Computed values

Formula & Symmetry & Theory & K$_{0}$ [GPa] & measured \\
\hline
AlAsO$_{4}$ & Cmmm, #65 & PET-OMat-S+D3(BJ) (machine-learned potential) & 217 & AlAsO4 (low-quartz type, P3121): bulk modulus = 36 GPa (single crystal, single-crystal X-ray diffraction in diamond-anvil cell) \\